Calculated properties

trigonal barium strontium tin oxide BaSr₂Sn₃O₉ (P3̄m1)
functional: DFT-PBE
calculated band gap E_g: 0.8 eV

hexagonal praseodymium copper carbide PrCu₃C₂ (P6/mmm)
functional: DFT-PBE
calculated band gap E_g: 0.0 eV

tetragonal indium aluminum arsenide In₂AlAs₃ (I4̄m2)
functional: DFT-r2SCAN
calculated band gap E_g: 0.8 eV

VWCN (R3m), +2% uniaxial strain along [0001]
functional: DFT-r2SCAN
calculated band gap E_g: 0.0 eV

rhombohedral intermetallic CoAg₂Cu (R3m), -3% strain along [0001], no Poisson relaxation
functional: DFT (LDA)
calculated band gap E_g: 0.0 eV

monoclinic Sb₄SeTe₅ (Cm), at 4 GPa
functional: r2SCAN+rVV10
calculated band gap E_g: 0.2 eV

rhombohedral KBe₂BO₃F₂ (R32), -0.8% [112̄0] uniaxial strain
functional: DFT-PBE
calculated band gap E_g: 6.3 eV
measured: unstrained KBe2BO3F2 (R32): optical gap = 8.43 eV (UV absorption edge)

orthorhombic intermetallic W₆Mo (Fmmm), +1.5% [010] uniaxial strain
functional: DFT-PBE
calculated band gap E_g: 0.0 eV

trigonal Na₂BaMgP₂O₈ (P3̄), (0001) biaxial strain, ε = -0.75%
functional: HSE06@PBE
calculated band gap E_g: 6.9 eV

monoclinic lanthanum titanium silicide LaTi₃Si₄ (Pm), (010) biaxial strain, ε = -1.2%
functional: revTPSS
calculated band gap E_g: 0.0 eV

cubic titanium germanide TiGe (F4̄3m)
functional: DFT-HSE06
calculated band gap E_g: 0.7 eV

Ge3Si5 (Cm), +1.5% uniaxial strain along [100]
functional: DFT-r2SCAN
calculated band gap E_g: 0.6 eV

B3N2P (C2/m)
functional: PBE+D2
calculated band gap E_g: 0.2 eV

cubic GaN, (001) biaxial strain, ε = +1.6%
functional: DFT-PBE
calculated band gap E_g: 1.6 eV
measured: unstrained GaN (zincblende, F-43m): band gap = 3.3 eV (low temperature)

monoclinic WMoS₃Se (Cm), (100) biaxial strain, ε = +0.75%
functional: r2SCAN+D3(BJ)
calculated band gap E_g: 0.9 eV

rhombohedral Au₃PS₃ (R3c)
functional: optB88-vdW
calculated band gap E_g: 1.7 eV